Computed values

crystal & symmetry & system & theory & remark & result & experiment \\
\hline
VAu & P4/nmm, no. 129 & - & PBEsol+SOC & - & density of states within about 0.2 eV of the Fermi level 1.171 states/eV per atom; largest spin moment on one atom 0.354 μB; largest orbital moment on one atom, in size 0.013 μB & - \\
Sr2MgAl3 & Cm & - & r²SCAN & - & density 2.888 g/cm³; mean distance to the nearest neighbour 2.966 Å; lattice constant a 11.50 Å; lattice constant b 4.834 Å; lattice constant c 8.002 Å; β of the conventional cell 133.5 ° & - \\
ScW2B6 & P6/mmm & - & PBEsol & - & lowest optical phonon at the zone centre (negative if imaginary) 133.2 cm⁻¹ & - \\
LaAuGa2Al4 & P4/mmm & - & PBEsol & - & lowest optical phonon at the zone centre (negative if imaginary) 66.96 cm⁻¹; resistivity from phonons at 300 K (in the basal plane) 25.95 μΩ cm; resistivity from phonons at 300 K (along c) 37.99 μΩ cm; electron-phonon coupling constant λ 0.330; electrons' mean free path at 300 K 9.854 nm & - \\
NbZr3Ga2 & Fmm2, no. 42 & - & MACE-MPA-0 (machine-learned potential) & - & bulk modulus 103 GPa & - \\
La2InGe & Amm2, no. 38 & - & r²SCAN & - & phonon-limited resistivity at 300 K 116.3 μΩ cm & - \\
TaNbCo2SiGe & I-4, no. 82 & - & r²SCAN & doubtful & hole mass (harmonic mean over directions) 1.163 m_e & - \\
Hf3GeC & Cmcm, no. 63 & - & MACE-MPA-0 (machine-learned potential) & - & lowest optical phonon at the zone centre (negative if imaginary) 79.67 cm⁻¹ & - \\
Li2InAlSe2S2 & C2 & - & r2SCAN+rVV10 & - & volume 22.3 Å³/atom & - \\
Sn6SiC & P3m1, no. 156 & -0.75% biaxial strain in the (0001) plane & HSE06 & - & density of states within about 0.2 eV of the Fermi level 0.175 states/eV per atom; energy relative to the unstrained cell 1.124 meV/atom; mean in-plane stress, positive in tension -0.870 GPa & - \\
CuPd5As & P4/mmm, no. 123 & - & PBEsol & - & lowest optical phonon at the zone centre (negative if imaginary) 89.93 cm⁻¹; resistivity from phonons at 300 K (in the basal plane) 9.302 μΩ cm; resistivity from phonons at 300 K (along c) 8.579 μΩ cm; electron-phonon coupling constant λ 0.205; electrons' mean free path at 300 K 13.55 nm & - \\
Ca2LaRuO6 & P-1 & on the lattice of Ba2LaRuO6 & WC & - & largest spin moment on one atom 1.940 μB & - \\
GdAsO4 & I41/amd & - & PBE0 & without LO-TO splitting & top optical phonon 895 cm-1 & highest zone-centre phonon 887 cm⁻¹ (polarised Raman) \\
B5P2As2Sb & R3m, no. 160 & - & revTPSS & - & theoretical smallest direct gap 1.601 eV & - \\
CdHg2Zn3S6 & Pmm2, no. 25 & - & PET-OMat-S+D3(BJ) (machine-learned potential) & - & energy of formation -0.60 eV/atom & - \\
B2 CoAl & Pm-3m, no. 221 & - & r2SCAN+rVV10 & - & density of states within about 0.2 eV of the Fermi level 0.395 states/eV per atom; mean Fermi velocity 3.177 10⁵ m/s & - \\
ZrTiPd & P4/nmm, no. 129 & - & r²SCAN & - & density 7.561 g/cm³; mean distance to the nearest neighbour 2.786 Å; lattice constant a 3.191 Å; lattice constant c 10.59 Å; mean distance from the Pd site to its 13 nearest neighbours 2.963 Å & - \\
Ge3SiO8 & Immm, no. 71 & on the lattice of Sn3SiO8 & HSE06 & - & theoretical band gap 1.58 eV & - \\
LuPdAs & Pnma & - & r²SCAN & - & density 10.77 g/cm³; mean distance to the nearest neighbour 2.664 Å; lattice constant a 6.931 Å; lattice constant b 4.029 Å; lattice constant c 7.871 Å; mean distance from the Lu site to its 11 nearest neighbours 3.024 Å & - \\
CaZnAg4 & F-43m, no. 216 & - & LDA & - & energy of formation -0.12 eV/atom & - \\
VIr2Zn & P4/mmm & - & HSE06 & - & volume 13.7 Å³/atom & - \\
CsAgPtF6 & P312 & - & PBEsol & - & static permittivity 5.6 & - \\
Al2B & R-3m, no. 166 & - & BLYP & - & energy of formation 0.03 eV/atom & - \\
Ruddlesden-Popper Ba2ZrO4 & - & at 3 GPa & SOGGA & without LO-TO splitting & top optical phonon 555 cm-1 & - \\
Cu2InAlS4 & I-42m, no. 121 & -4.5% uniaxial strain along [001] & HSE06 & - & lowest optical phonon at the zone centre (negative if imaginary) 73.48 cm⁻¹ & - \\
FrRb2Ag3Sb2 & R-3m, no. 166 & - & HSE06 & - & energy of formation -0.40 eV/atom & - \\
wurtzite CdO & P63mc, no. 186 & - & PBEsol & - & mean lattice thermal conductivity at 300 K 14.15 W/(m K); lattice thermal conductivity across the c axis at 300 K 12.51 W/(m K); lattice thermal conductivity along the c axis at 300 K 17.43 W/(m K); mean lattice thermal conductivity at 300 K with a single isotope of each element 14.69 W/(m K) & - \\
ZrVAg & P4/nmm, no. 129 & - & PET-OMAD-S (machine-learned potential) & - & lowest optical phonon at the zone centre (negative if imaginary) 64.61 cm⁻¹ & - \\
NaGeO6I & P312, no. 149 & - & PBEsol & - & energy of formation -1.20 eV/atom & - \\
Ga2Sc3N5 & R3m & - & MACE-MPA-0 (machine-learned potential) & - & energy of formation -1.14 eV/atom & - \\
In3AlPSb3 & P3m1, no. 156 & on the lattice of In3AlPAs3 & LDA & - & density of states within about 0.2 eV of the Fermi level 0.123 states/eV per atom & - \\
BaZnIn2Ge & Imm2, no. 44 & - & HSE12s & - & density of states within about 0.2 eV of the Fermi level 0.212 states/eV per atom & - \\